DFT results

Calculations on Ca2Th3Ge3C (space group #193) with r²SCAN yield a V/N of 24.4 Å³/atom. With HSE, we obtain for Ba4TiTe2O12 (space group #166) a calculated energy gap of 4.17 eV. Calculations on nickel chromate (space group #63) with r2SCAN+U yield a net spin moment of 0.00 Bohr magnetons per atom. With r2SCAN+rVV10, we obtain for CsHf4Ti2Si10Te2 (space group Amm2) a net spin moment of 0.00 Bohr magnetons per atom. With r2SCAN+rVV10, we obtain for Sb9Te (space group #166) a V/N of 31.0 Å³/atom. Calculations on indium nitride (space group #136) with r2SCAN+rVV10 yield a calculated energy gap of 0.12 eV. Measurements on InN (wurtzite, P63mc) find a band gap of 0.7 eV (298 K, approximate). Calculations on LiYGe (space group #62) with r²SCAN yield a formation energy per atom of -0.81 eV atom⁻¹. Calculations on Cu2BeSiSe2S2 (space group #7) with HSE yield a calculated direct gap Eg^dir of 3.03 eV, a mass density of 4.38 g/cc and a decomposition energy (negative if stable) of 12 meV atom⁻¹. Calculations on Zr3WRe5 (space group #63) with r²SCAN yield a net spin moment of 0.00 Bohr magnetons per atom. With r2SCAN+rVV10, we obtain for CaCrO4 (space group I41/amd) a formation energy per atom of -2.56 eV atom⁻¹. Experimentally, it has a formation enthalpy of -1402 kJ/mol, or -2.422 eV/atom (powder, 298 K, solid/gas equilibrium). With r²SCAN, we obtain for Ni10Ir5OsTe32 (space group C2/m) a decomposition energy (negative if stable) of 19 meV atom⁻¹, an atomization energy per atom of 3.63 eV atom⁻¹ and an electronic density of states at the Fermi level N(EF) of 0.39 per eV per atom. With GGA-PBEsol, we obtain for Hf3Zr4Pd4 (space group #129) a V/N of 18.9 Å³/atom. With r2SCAN+rVV10, we obtain for LiZnGaAs2 (space group #115) a shear modulus μ of 47 GPa and a tensile modulus of 115 GPa. Calculations on Sr4GeSi (space group #123) with r²SCAN yield a calculated direct gap Eg^dir of 0.51 eV. Calculations on TlGa3F12 (space group #166) with r²SCAN yield a calculated energy gap of 4.44 eV. Calculations on a neutral vacancy on the O sublattice in double perovskite Sr2ScSbO6 (space group #14) with r²SCAN yield a total magnetic moment difference (cell with one vacancy minus perfect cell) of 0.00 μ_B. With r2SCANh, we obtain for La16Ir15SbO48 (space group P-1) a mass density of 9.73 g/cc and a decomposition energy (negative if stable) of 78 meV atom⁻¹. With r²SCAN, we obtain for Cr2Ti2N5 (space group #12) a mass density of 5.08 g/cc, a decomposition energy (negative if stable) of 129 meV atom⁻¹ and an atomization energy per atom of 5.62 eV atom⁻¹. With r2SCAN+rVV10, we obtain for Cs2Sc4O7 (space group #12) a formation energy per atom of -3.34 eV atom⁻¹. Calculations on a (001) slab of Mg2NiS2O6F8 (space group #12) with r2SCAN+rVV10 yield a semilocal ionization energy of 8.35 eV and a semi-local DFT electron affinity (EA) of 7.20 eV. With r²SCAN, we obtain for Na3PtO4 (space group #87) a maximum atomic magnetic moment μ_max of 0.84 μ_B, a magnetic polarization J of 0.00 T and an energy gain of the FM state over the most stable alternative spin configuration of -13.7 meV per magnetic atom. Calculations on KMg2BiTe (space group #62) with HSE06+D3 yield a calculated direct gap Eg^dir of 1.51 eV, a calculated Eg^SOC of 1.18 eV, a mass density of 4.59 g/cc and a decomposition energy (negative if stable) of 41 meV atom⁻¹. With r²SCAN, we obtain for a (011) slab of ScInHfO5 (space group #62) an ionization energy of 6.35 eV. Calculations on Si2OTeF4 (space group #63) with G0W0 with spin-orbit coupling yield a calculated energy gap of 6.34 eV.